Task: estimate the PBE result for Al2C4Ti3W3 (P-3m1, trigonal).
Answer: a-axis lattice constant 3.027 Å, c 18.74 Å, ρ 8.903 g cm⁻³ and mean nearest-neighbour (NN) spacing 2.231 Å

Task: estimate the PBEsol+D3(BJ) result for AgHF2 (R-3m).
Answer: frequency of the lowest Γ-point optical mode (negative values denote imaginary frequencies) 112.8 cm-1

Q: What does HSE06@PBE give for a 2D form of ordered W0.5Mo0.5Te2 (+2% biaxial strain in its plane)?
A: The ionization energy is 4.93 eV.

Task: estimate the PBEsol result for CGe2O6 (C2, monoclinic) (+1.6% biaxial strain in the (001) plane, other dimensions held).
Answer: strain energy per atom 2.517 meV/atom and average in-plane stress (σxx + σyy)/2 (tensile > 0) 2.453 GPa

Task: estimate the PET-OMat-S+D3(BJ) (machine-learned potential) result for ordered Hf0.5Zr0.5O2 (Pmmn, orthorhombic) (+1% uniaxial strain along [100]).
Answer: V/N 11.2 Å³ per atom

Task: estimate the RPBE result for Ruddlesden-Popper O4Sr2Zr (I4/mmm, tetragonal) (+2.4% biaxial strain in the (001) plane) (remark: doubtful).
Answer: me* 0.59 m_e

Task: estimate the rSCAN result for Hf3BC2 (I4/mmm) (at 16 GPa).
Answer: calculated band-gap energy 0.00 eV

Q: What does r2SCAN0 give for O2Si (Pccn, orthorhombic)?
A: The calculated minimum direct band gap is 8.651 eV.
As measured, O2Si (P42/mnm) has an optical gap of 8.75 eV (single crystal, 290 K, optical absorption threshold).